Computed values

We ran OFR2 on Bi2CdS4 (C2/m) and found that its lattice constant a is 13.035 Å, its cell length b is 3.967 Å, its unit-cell parameter c is 14.606 Å and its unit-cell angle β is 116.10 degrees. Measurements on Bi2CdS4 (C2/m) find a = 13.12, b = 3.986, c = 14.623 Å (single crystal, 296.2 K, single-crystal X-ray diffraction, on the paper's own axes).
When Ti2CS (P63/mmc) is calculated with vdW-DF2, the C33 is 311 GPa, the C44 is 122 GPa and the C66 is 102 GPa.
We ran GGA-PBEsol on CsCl-type ruthenium aluminide and found that its average volume per atom is 13.2 Å³ per atom. Experimentally, it has a volume of 13.39 Å³/atom (diffraction).
When MoI2 (molybdenum diiodide) (Cmce) is calculated with revPBE (remark: it relaxed far from the starting structure), the average volume per atom is 46.9 Å³ per atom. In the lab, it shows a volume of 34.64 Å³/atom (diffraction).
We ran revTPSS on Ag3PO4 (silver orthophosphate) (P-43n) and found that its ΔHf is -0.98 eV per atom. As measured, Ag3PO4 (P-43n) has a formation enthalpy of -1005 kJ/mol (298 K).
We ran PBE0 on anatase (titanium dioxide) and found that its average volume per atom is 11.3 Å³ per atom. Experiment gives it a volume of 11.35 Å³/atom (298 K, diffraction).
When cubic barium zirconate is calculated with B3LYP, the ΔHf is -3.59 eV per atom. As measured, it has a formation enthalpy of -3.689 eV/atom (298 K, Barin's thermochemical tables).
We ran AM05 on In4(P2S6)3 (P21/c) (remark: it relaxed far from the starting structure) and found that its calculated smallest direct gap is 1.70 eV.
We ran revPBE+D3 on magnesite (magnesium carbonate) and found that its ε∞ is 2.76.
When inverse spinel nickel ferrite (Imma) is calculated with BLYP (remark: the same as without the splitting, since it is a metal in BLYP), the ω_max(Γ) with LO-TO splitting is 574 1/cm.
We ran B3LYP on SbAs (antimony arsenide) (R3m) (remark: it relaxed far from the starting structure) and found that its lattice constant a is 3.921 Å and its unit-cell parameter c is 28.273 Å. In the lab, it shows a = 4.066, c = 10.889 Å (single crystal, 295 K, single-crystal X-ray diffraction).
We ran r²SCANh on CTGS (CTGS) and found that its static k value is 22.6. Experiment gives it a static permittivity of 19.7 (in the basal plane, 4.2 K).